DFT-r2SCAN gives CdHgZn6Te8 (Cm) an electron band mass of 0.10 m₀.

DFT-HSE06 predicts that 2H-CuAlO2 (P63/mmc) (+1.6% uniaxial strain along [11-20]) has an atomic volume of 10.1 Å^3/atom. As measured, unstrained CuAlO2 (P63/mmc) has a volume of 9.99 Å³/atom (diffraction).